Formula & Symmetry & Case & Method & Remark & Theoretical smallest direct gap [eV] & experimental value \\
\hline
spinel Y2CdS4 & Fd-3m & +3% biaxial strain in the (001) plane, other dimensions held & PBEsol & - & 0.988 & - \\
ordered AlP$_{0.75}$As$_{0.25}$ & R3m, rhombohedral & uniaxial strain ε = +0.5% along [11$\bar{2}$0] & WC & - & 2.088 & - \\
Ga4Al4P7As & P3m1 & +1% uniaxial strain along [0001] & PBE+D3 & - & 1.332 & - \\
BaPbHf$_{2}$O$_{6}$ & Pmm2, orthorhombic & - & HSE06 & - & 5.041 & - \\
PbMgS2 & R3m & at 6 GPa & TPSS & - & 1.553 & - \\
KNaAl$_{2}$Te$_{4}$ & I422, tetragonal & uniaxial strain ε = -1.5% along [001] & PBEsol & - & 1.510 & - \\
Na$_{2}$TaNbO$_{6}$ & R$\bar{3}$, rhombohedral & uniaxial strain ε = -2% along [0001] & HSE06@PBE & - & 4.114 & - \\
Bi$_{2}$ScIn$_{3}$Sb$_{2}$Te$_{12}$ & - & two-dimensional crystal, biaxial in-plane strain ε = +1.5% & HSEsol & - & 0.468 & - \\
AlSb & F$\bar{4}$3m, cubic & uniaxial strain ε = -1% along [111] & GW (G0W0 from PBE) & - & 2.254 & unstrained AlSb (zincblende, F-43m): smallest direct gap = 2.3 eV (0 K, at zone centre) \\
CuPt-ordered Ga2PAs & R3m & - & GW (G0W0 from PBE) & - & 1.530 & GaP0.5As0.5 (alloy, F-43m): smallest direct gap = 2.04 eV (polycrystal, 1e+17 carriers per cm³, 300 K, electroreflectance) \\
Al4TeSe2S & - & sheet, +4% uniaxial strain in its plane, at right angles to a shortest lattice vector & PBE+D3(BJ) & - & 1.713 & - \\
ZrI4 & P-43m & - & GW (G0W0 from PBE) & - & 4.450 & - \\
wurtzite GaSb & P6$_{3}$mc, hexagonal & - & PBEsol & doubtful: the gap is so narrow that the bands may be crossed or inverted & 0.050 & GaSb (P63mc): band gap = 0.84 eV (nanostructure, monochromated valence EELS onset) \\
Ba4HfSnO8 & C2/m & - & LDA & - & 3.555 & - \\
Cs$_{2}$PbSe$_{3}$ & C2/m, monoclinic & - & AM05 & - & 1.060 & - \\
GaAl$_{2}$N$_{3}$ & P6$_{3}$mc, hexagonal & shear strain of +5.4% between the [1$\bar{1}$00] and [0001] directions & PBE+D4 & - & 2.906 & GaAl2N3 (alloy, P63mc): band gap = 4.87 eV (film, optical transmittance and reflectance) \\
BaSrHfTiO6 & Pmmm & -0.5% biaxial strain in the (001) plane & PBE & - & 2.465 & - \\
Cd$_{4}$SnSiO$_{8}$ & I$\bar{4}$, tetragonal & uniaxial strain ε = -0.75% along [001] & PBEsol & - & 0.959 & - \\
PbCdSeTe & R3m, rhombohedral & - & PW91 & doubtful: the gap is so narrow that the bands may be crossed or inverted & 0.778 & - \\
wurtzite GaP & P63mc & - & r2SCAN+D3(BJ) & - & 1.776 & GaP (P63mc): band gap = 2.19 eV (nanostructure, film, 10 K, photoluminescence excitation) \\
HfO2 & I41/amd & on the lattice of TiO2 & vdW-DF-C09 & - & 4.509 & unstrained HfO2 (phase not stated): smallest direct gap = 5.9 eV \\
K$_{2}$Li$_{3}$GaO$_{4}$ & P2$_{1}$/c, monoclinic & under biaxial strain of +0.8% in the (001) plane & RPBE & - & 3.573 & - \\
Na$_{6}$GeWO$_{8}$ & P2, monoclinic & in the unit cell of Na$_{6}$SnWO$_{8}$ & HSE06 & - & 4.601 & - \\
AlBN$_{2}$ & P3m1, trigonal & under biaxial strain of -3% in the (0001) plane & LDA & - & 4.984 & - \\
NaYBiI & P4/mmm, tetragonal & in the unit cell of NaLaBiI & PBE & doubtful: the gap is so narrow that the bands may be crossed or inverted & 0.023 & - \\
KLaSn$_{2}$O$_{6}$ & Amm2, orthorhombic & under biaxial strain of -2% in the (010) plane & HSE06@PBE & - & 3.540 & - \\
ordered W$_{0.5}$Mo$_{0.5}$O$_{3}$ & Pm, monoclinic & uniaxial strain ε = -2.4% along [010] & PBE0@PBE & - & 4.893 & - \\
Bi$_{3}$SbSe$_{6}$ & - & two-dimensional crystal & HSE06@PBE & - & 1.548 & - \\
ZrSnS$_{4}$ & - & two-dimensional crystal & revPBE & - & 0.890 & - \\
ordered ZrS$_{0.5}$Se$_{1.5}$ & - & two-dimensional crystal & HSE06 & - & 1.435 & - \\
Zn$_{2}$PI & R3m, rhombohedral & pressurized to 1 GPa & HSE06@PBE & - & 1.866 & - \\
Ca$_{6}$Sb$_{3}$Br$_{2}$Cl & P31m, trigonal & - & r2SCAN & - & 1.883 & - \\